Computed values

When NaMnO2 in Cmc21 is calculated with r²SCAN+U+rVV10, the density is 4.25 g/cm³ and the energy above competing phases is 35 meV/atom. In the lab, NaMnO2 (β, Pmmn) shows a density of 4.2 g/cm³. When AcPtAl in P213 (compare: elements) is calculated with DFT (PBEsol), the volume in PBEsol is 24.99 Å³ per atom and the formation energy in PBEsol is -0.961 eV per atom. We ran r²SCAN, contact part on Li2Fe3O5 in P1 (element: Fe) and found that its contact hyperfine field at Fe is 31.2 T. We ran DFT (r2SCAN) on CoCrO(PO4) in C2/c and found that its volume is 11 Å³/atom. When Pb(SCN)2 in C2/c is calculated with r²SCAN+rVV10, the volume is 18 Å³/atom. Experiment gives it a volume of 18.62 Å³/atom (diffraction). We ran r²SCANh on BeTiN2 in P3m1 and found that its energy of formation is -1.5 eV/atom. When WMnFe in Imma is calculated with DFT (r2SCAN), the largest atomic moment is 2.56 μB, the magnetisation is 0.00 T, the size of the spin polarisation at Fermi level is 0.0 % and the lead of parallel spins over the best other order is -46 meV per magnetic atom. When BeFeF4 in I-4 is calculated with PBE+U, the static permittivity is 5.